Q: What does r²SCAN+SOC give for SrGeF6 (Fm-3m)?
A: The cell volume per atom is 19 Å3/atom.

As measured, Na3SbS4 (P-421c) has a volume of 23.39 Å³/atom (diffraction).
Q: What does PBEsol give for tetragonal Na3SbS4 (P-421c)?
A: The cell volume per atom is 23 Å3/atom.

Task: estimate the r2SCAN result for VPd₂Zn intermetallic (#123).
Answer: cell volume per atom 14 Å3/atom

Q: What does r2SCAN give for Ca₂Rh₂Zn intermetallic (#15)?
A: The cell volume per atom is 20 Å3/atom.